r2SCAN predicts that SrCa2WN4 [Pbca] has a cell volume per atom of 16.7 Å³ per atom. As measured, it has a volume of 16.82 Å³/atom (diffraction).
r²SCAN+rVV10 gives ScOBr [Pmmn] a cell volume per atom of 20.1 Å³ per atom. Measurements on ScOBr (Pmmn) find a volume of 20.36 Å³/atom (293 K, diffraction).
r2SCAN predicts that BaPd2S4 [P2_1/m] has a cell volume per atom of 22.5 Å³ per atom.
r2SCAN gives InTe2O5F [C222_1] a cell volume per atom of 14.8 Å³ per atom. Experiment gives it a volume of 14.30 Å³/atom (293 K, diffraction).
r²SCAN+rVV10 predicts that CsAu3S2 [P-3m1] has a cell volume per atom of 27.8 Å³ per atom. Experimentally, it has a volume of 28.11 Å³/atom (diffraction).
r2SCAN predicts that AlVMoO7 [Pnma] has a cell volume per atom of 14.0 Å³ per atom. As measured, AlVMoO7 (Pnma) has a volume of 13.97 Å³/atom (293 K, diffraction).
r2SCAN gives double perovskite Ba2CaWO6 [Fm-3m] a cell volume per atom of 14.8 Å³ per atom. Experiment gives Ba2CaWO6 (I4/m) a volume of 14.81 Å³/atom (diffraction).
r²SCAN+rVV10 gives Ba2CaGa2P4 [C2/m] a cell volume per atom of 24.7 Å³ per atom.
r²SCAN+U+rVV10 predicts that FeZrCl6 [C2/c] has a cell volume per atom of 25.0 Å³ per atom. Measurements on FeZrCl6 (P-31c) find a volume of 25.20 Å³/atom (diffraction).
r2SCAN gives Sc3ZrO6 [P2_1/m] a cell volume per atom of 11.1 Å³ per atom.
r2SCAN predicts that Sr3MoO6 [C2/m] has a cell volume per atom of 14.8 Å³ per atom.
r2SCAN predicts that CrBAsO [Pmc21] has a cell volume per atom of 12.1 Å³ per atom.
r2SCAN gives NaInCr2O8·2H2O [C2/m] a cell volume per atom of 11.3 Å³ per atom. Experiment gives NaInCr2O8·2H2O (C2/m) a volume of 11.40 Å³/atom (293 K, diffraction).
r2SCAN predicts that Ta2S [Pbcm] has a cell volume per atom of 17.6 Å³ per atom. When it is measured, the volume is 17.35 Å³/atom (diffraction).
r²SCAN+U gives TiV2O6 [Cm] a cell volume per atom of 10.9 Å³ per atom.
r2SCAN predicts that PbZr3O4F6 [Fm-3m] has a cell volume per atom of 11.7 Å³ per atom.
r2SCAN predicts that CaGeF6 [R-3] has a cell volume per atom of 14.3 Å³ per atom.
r2SCAN gives α-NaAsF6 a cell volume per atom of 13.6 Å³ per atom.
r2SCAN predicts that ordered Hf0.8Ti0.2C [I4/m] has a cell volume per atom of 12.1 Å³ per atom.
r2SCAN gives BaYInO4 [P2_1/c] a cell volume per atom of 15.3 Å³ per atom.
r2SCAN gives EuCuSF [P4/nmm] a cell volume per atom of 16.3 Å³ per atom. In the lab, it shows a volume of 16.85 Å³/atom (diffraction).
r²SCAN+U gives Mg2MnF6 [P-31m] a cell volume per atom of 11.5 Å³ per atom.
r2SCAN gives Ba3CaRhO6 [R-3c] a cell volume per atom of 16.1 Å³ per atom.
r²SCAN+U gives Ba2FeNbO6 [Fm-3m] a cell volume per atom of 13.4 Å³ per atom.
r2SCAN predicts that LaAg8Zn4 [I4/mmm] has a cell volume per atom of 17.7 Å³ per atom.
r2SCAN gives AgPF6 [Fm-3m] a cell volume per atom of 16.9 Å³ per atom.
r2SCAN gives Ca2Ga2GeO7 [P21] a cell volume per atom of 13.4 Å³ per atom.
r²SCAN+rVV10 gives NaSmTe2 [R-3m] a cell volume per atom of 32.1 Å³ per atom.
r²SCAN+U predicts that MnAs2O6 [P-31m] has a cell volume per atom of 10.5 Å³ per atom.
r2SCAN gives LuU4O4S5 [I4/mmm] a cell volume per atom of 18.0 Å³ per atom. In the lab, it shows a volume of 17.65 Å³/atom (diffraction).
r2SCAN predicts that Cu2InGaS4 [I-42m] has a cell volume per atom of 19.8 Å³ per atom.
r2SCAN predicts that CaGaF5 [C2/c] has a cell volume per atom of 14.0 Å³ per atom.